LiFeP2O7 (P21): theory against experiment

Néel temperature: calculated: r²SCAN+U 31 K | measured: 26.9 K (by ac susceptibility, on a single crystal)
Volume: calculated: r²SCAN+U 11.74 Å³/atom; GGA-PBEsol 11.84 Å³/atom; PBE+U 12.2 Å³/atom; CHGNet 0.3.0 (machine-learned potential) 12.3 Å³/atom | measured: 11.51 Å³/atom (diffraction); 11.60 Å³/atom (diffraction)
Band gap: calculated: r²SCAN+U 3.00 eV; HSE06 hybrid DFT 4.17 eV; PBE+U 2.40 eV | measured: 2.58 eV (optical gap, single crystal, absorption edge in optical transmission)